Computed values

monoclinic CoIr$_{2}$Ge$_{4}$ (C2/m) / MACE-MPA-0 (machine-learned potential) / VRH shear modulus G: 63.16 GPa / E$_{Hill}$: 163.4 GPa / Voigt-Reuss-Hill Poisson ratio ν$_{VRH}$: 0.294 / polycrystalline P-wave velocity: 4.424 km s⁻¹ / aggregate shear-wave velocity V$_{S}$: 2.390 km s⁻¹ / Debye temperature from elastic wave velocities: 316.9 K
Cs2IrF6 (P-3m1) / DFT-r2SCAN / VRH shear modulus G: 11.25 GPa / E$_{Hill}$: 29.44 GPa / c$_{11}$: 45.86 GPa / c$_{12}$: 22.62 GPa / c$_{13}$: 16.82 GPa / c$_{33}$: 31.79 GPa
Zn3CuO (Pm-3m), on the lattice of Ni3CuO / PET-OMat-S (machine-learned potential) / VRH shear modulus G: 37.19 GPa / E$_{Hill}$: 105.6 GPa / c$_{11}$: 287.1 GPa / c$_{12}$: 184.1 GPa / c$_{44}$: 29.83 GPa / Voigt-Reuss-Hill Poisson ratio ν$_{VRH}$: 0.419
CsMnFeO6 (P-31m) / PET-OMat-S (machine-learned potential) (remark: not the ground state) / VRH shear modulus G: 13.26 GPa / E$_{Hill}$: 35.95 GPa / c$_{11}$: 82.71 GPa / c$_{12}$: 53.74 GPa / c$_{13}$: 21.45 GPa / c$_{33}$: 46.82 GPa
YSb2O4Cl (P4/mmm) / SevenNet-l3i5 (machine-learned potential) / VRH shear modulus G: 36.42 GPa / E$_{Hill}$: 94.12 GPa / c$_{11}$: 173.3 GPa / c$_{12}$: 94.34 GPa / c$_{13}$: 30.49 GPa / c$_{33}$: 89.29 GPa
rhombohedral InAl$_{3}$BP$_{5}$ (R3m) / PET-MAD-S 1.6 (machine-learned potential) / VRH shear modulus G: 46.40 GPa / E$_{Hill}$: 117.7 GPa / c$_{11}$: 143.4 GPa / c$_{12}$: 53.60 GPa / c$_{13}$: 44.03 GPa / c$_{33}$: 194.9 GPa
Ba3PbS4 (P4/mmm) / PET-OMat-S (machine-learned potential) / VRH shear modulus G: 24.41 GPa / E$_{Hill}$: 61.46 GPa / c$_{11}$: 73.56 GPa / c$_{12}$: 38.20 GPa / c$_{13}$: 16.41 GPa / c$_{33}$: 93.54 GPa
monoclinic Y$_{2}$S$_{3}$ (P2$_{1}$/m) / MACE-MPA-0 (machine-learned potential) / VRH shear modulus G: 25.99 GPa / E$_{Hill}$: 67.61 GPa / Voigt-Reuss-Hill Poisson ratio ν$_{VRH}$: 0.301 / polycrystalline P-wave velocity: 5.010 km s⁻¹ / aggregate shear-wave velocity V$_{S}$: 2.674 km s⁻¹ / Debye temperature from elastic wave velocities: 304.0 K
cubic Co (Fm-3m) / MEAM (force field) / VRH shear modulus G: 88.49 GPa / E$_{Hill}$: 230.6 GPa / c$_{11}$: 279.9 GPa / c$_{12}$: 152.3 GPa / c$_{44}$: 110.2 GPa / Voigt-Reuss-Hill Poisson ratio ν$_{VRH}$: 0.303; vs experiment: Young's modulus = 199.7 GPa (β (fcc), 298 K), C11 = 225 GPa (298 K), C12 = 160 GPa (298 K), C44 = 92 GPa (298 K), Poisson's ratio = 0.337 (β (fcc), 298 K); Co (P63/mmc): shear modulus = 75 GPa
tetragonal FePt$_{2}$Ga (I4/mmm) / PET-OMat-S (machine-learned potential) / VRH shear modulus G: 49.91 GPa / E$_{Hill}$: 135.1 GPa / c$_{11}$: 195.0 GPa / c$_{12}$: 151.9 GPa / c$_{13}$: 115.6 GPa / c$_{33}$: 229.1 GPa
tetragonal Mn$_{2}$Ta$_{5}$ (I4/mmm) / MACE-MPA-0 (machine-learned potential) / VRH shear modulus G: 43.37 GPa / E$_{Hill}$: 121.4 GPa / c$_{11}$: 270.9 GPa / c$_{12}$: 183.2 GPa / c$_{13}$: 160.5 GPa / c$_{33}$: 261.6 GPa
Sc4Ni3In (R-3m) / PET-OMat-S (machine-learned potential) / VRH shear modulus G: 31.43 GPa / E$_{Hill}$: 84.83 GPa / c$_{11}$: 139.4 GPa / c$_{12}$: 80.63 GPa / c$_{13}$: 63.86 GPa / c$_{33}$: 151.2 GPa
tetragonal Zn$_{6}$LaSc (P4/mmm) / PET-OMAD-S (machine-learned potential) / VRH shear modulus G: 18.57 GPa / E$_{Hill}$: 51.26 GPa / c$_{11}$: 96.85 GPa / c$_{12}$: 57.58 GPa / c$_{13}$: 58.29 GPa / c$_{33}$: 99.63 GPa
Zn2Al2S2Se3 (P-3m1) / r2SCAN+D3(BJ) / VRH shear modulus G: 24.07 GPa / E$_{Hill}$: 61.02 GPa / c$_{11}$: 116.1 GPa / c$_{12}$: 41.62 GPa / c$_{13}$: 14.31 GPa
Ga5Al2As3Sb4 (R3m) / SevenNet-0 (machine-learned potential) / VRH shear modulus G: 19.32 GPa / E$_{Hill}$: 50.96 GPa / c$_{11}$: 74.49 GPa / c$_{12}$: 34.23 GPa / c$_{13}$: 31.34 GPa / c$_{33}$: 79.38 GPa
Nb10Cr (C2/m) / MACE-MPA-0 (machine-learned potential) / VRH shear modulus G: 24.87 GPa / E$_{Hill}$: 71.34 GPa / Voigt-Reuss-Hill Poisson ratio ν$_{VRH}$: 0.434 / polycrystalline P-wave velocity: 5.036 km s⁻¹ / aggregate shear-wave velocity V$_{S}$: 1.718 km s⁻¹ / Debye temperature from elastic wave velocities: 223.8 K
monoclinic CuAgAl$_{2}$S$_{2}$Te$_{2}$ (C2), P1 order with 50% unlike pairs / MACE-MPA-0 (machine-learned potential) / VRH shear modulus G: 16.49 GPa / E$_{Hill}$: 44.50 GPa / ω$_{max}$(Γ) of the simulation cell: 362.2 cm⁻¹ / ΔE relative to the P1 ordered structure (67% unlike pairs): 17.05 meV per atom / Voigt-Reuss-Hill Poisson ratio ν$_{VRH}$: 0.349 / polycrystalline P-wave velocity: 3.942 km s⁻¹
monoclinic Hf$_{2}$Nb$_{2}$B$_{3}$ (C2/m) / PET-MAD-S 1.6 (machine-learned potential) / VRH shear modulus G: 83.66 GPa / E$_{Hill}$: 213.4 GPa / Voigt-Reuss-Hill Poisson ratio ν$_{VRH}$: 0.276 / polycrystalline P-wave velocity: 5.401 km s⁻¹ / aggregate shear-wave velocity V$_{S}$: 3.006 km s⁻¹ / Debye temperature from elastic wave velocities: 406.5 K
trigonal GaIn$_{3}$N$_{3}$As (P3m1) / SevenNet-l3i5 (machine-learned potential) / VRH shear modulus G: 19.91 GPa / E$_{Hill}$: 55.52 GPa / c$_{11}$: 107.6 GPa / c$_{12}$: 55.14 GPa / c$_{13}$: 86.11 GPa / c$_{33}$: 171.1 GPa
orthorhombic Co$_{5}$Ti$_{6}$ (Immm), on the lattice of Co5Al6 / PET-OMat-S (machine-learned potential) / VRH shear modulus G: 50.12 GPa / E$_{Hill}$: 140.0 GPa / Voigt-Reuss-Hill Poisson ratio ν$_{VRH}$: 0.397 / polycrystalline P-wave velocity: 6.450 km s⁻¹ / aggregate shear-wave velocity V$_{S}$: 2.665 km s⁻¹ / Debye temperature from elastic wave velocities: 387.4 K
orthorhombic TiNb$_{6}$Pb (Amm2) / MACE-MPA-0 (machine-learned potential) / VRH shear modulus G: 44.24 GPa / E$_{Hill}$: 121.5 GPa / Voigt-Reuss-Hill Poisson ratio ν$_{VRH}$: 0.374 / polycrystalline P-wave velocity: 4.930 km s⁻¹ / aggregate shear-wave velocity V$_{S}$: 2.215 km s⁻¹ / Debye temperature from elastic wave velocities: 280.2 K
LaOs2Cd2C (P4/mmm) / PET-OMAD-S (machine-learned potential) / VRH shear modulus G: 80.37 GPa / E$_{Hill}$: 206.2 GPa / c$_{11}$: 333.1 GPa / c$_{12}$: 109.3 GPa / c$_{13}$: 96.54 GPa / c$_{33}$: 199.6 GPa
orthorhombic InSbO$_{4}$ (Cmmm) / CHGNet 0.3.0 (machine-learned potential) / VRH shear modulus G: 52.02 GPa / E$_{Hill}$: 138.5 GPa / Voigt-Reuss-Hill Poisson ratio ν$_{VRH}$: 0.331 / polycrystalline P-wave velocity: 5.643 km s⁻¹ / aggregate shear-wave velocity V$_{S}$: 2.834 km s⁻¹ / Debye temperature from elastic wave velocities: 404.1 K
cubic LiTiRhPb (F-43m) / PET-OMat-S (machine-learned potential) / VRH shear modulus G: 40.66 GPa / E$_{Hill}$: 109.4 GPa / c$_{11}$: 152.0 GPa / c$_{12}$: 100.5 GPa / c$_{44}$: 55.19 GPa / Voigt-Reuss-Hill Poisson ratio ν$_{VRH}$: 0.345
hexagonal CuCoGe (P-62m) / PET-OMat-S (machine-learned potential) / VRH shear modulus G: 44.04 GPa / E$_{Hill}$: 120.0 GPa / c$_{11}$: 232.4 GPa / c$_{12}$: 105.9 GPa / c$_{13}$: 136.0 GPa / c$_{33}$: 139.2 GPa
cubic RbKZnTe (F-43m) / AM05+U / VRH shear modulus G: 8.03 GPa / E$_{Hill}$: 19.98 GPa / c$_{11}$: 20.41 GPa / c$_{12}$: 9.35 GPa / c$_{44}$: 10.31 GPa
CaCuZn2Se4 (I-42m) / PET-OMat-S (machine-learned potential) / VRH shear modulus G: 5.86 GPa / E$_{Hill}$: 16.90 GPa / c$_{11}$: 54.77 GPa / c$_{12}$: 45.39 GPa / c$_{13}$: 45.44 GPa / c$_{33}$: 63.12 GPa
tetragonal Ba$_{2}$Zn$_{2}$AsSbF$_{2}$ (P4mm) / PET-MAD-S 1.6 (machine-learned potential) / VRH shear modulus G: 26.60 GPa / E$_{Hill}$: 67.37 GPa / c$_{11}$: 100.1 GPa / c$_{12}$: 17.62 GPa / c$_{13}$: 35.84 GPa / c$_{33}$: 59.42 GPa
triclinic NaSeO$_{4}$ (P-1) / MACE-MPA-0+D3(BJ) (machine-learned potential) / VRH shear modulus G: 16.18 GPa / E$_{Hill}$: 41.85 GPa / Voigt-Reuss-Hill Poisson ratio ν$_{VRH}$: 0.293 / polycrystalline P-wave velocity: 4.166 km s⁻¹ / aggregate shear-wave velocity V$_{S}$: 2.253 km s⁻¹ / Debye temperature from elastic wave velocities: 307.6 K
orthorhombic InAl$_{5}$PAs$_{5}$ (Pmm2) / DFT-PBEsol / VRH shear modulus G: 37.89 GPa / E$_{Hill}$: 96.62 GPa / Voigt-Reuss-Hill Poisson ratio ν$_{VRH}$: 0.275 / Vickers hardness H$_{V}$ from an empirical formula: 5.722 GPa / polycrystalline P-wave velocity: 5.599 km s⁻¹
monoclinic CuSn$_{2}$As$_{3}$ (Cc) / PET-OMAD-S (machine-learned potential) / VRH shear modulus G: 23.48 GPa / E$_{Hill}$: 62.27 GPa / Voigt-Reuss-Hill Poisson ratio ν$_{VRH}$: 0.326 / polycrystalline P-wave velocity: 3.973 km s⁻¹ / aggregate shear-wave velocity V$_{S}$: 2.019 km s⁻¹ / Debye temperature from elastic wave velocities: 229.6 K
tetragonal ZnTiPt$_{6}$ (P4/mmm) / PET-MAD-S 1.6 (machine-learned potential) / VRH shear modulus G: 81.82 GPa / E$_{Hill}$: 214.9 GPa / c$_{11}$: 279.0 GPa / c$_{12}$: 145.8 GPa / c$_{13}$: 148.7 GPa / c$_{33}$: 282.3 GPa